C28H24N2O4S4 (P-1): theory against experiment

Volume
- measured: 10.78 Å³/atom (296 K, diffraction)
- calculated, rVV10: 10.02 Å³/atom
- calculated, SevenNet-l3i5+D3(BJ) (machine-learned potential): 10.11 Å³/atom
- calculated, r2SCAN+D3(BJ): 10.06 Å³/atom
- calculated, HSE06+D3: 10.36 Å³/atom
- calculated, PET-MAD-S 1.6+D3(BJ) (machine-learned potential): 10.19 Å³/atom
- calculated, r2SCAN+rVV10: 9.954 Å³/atom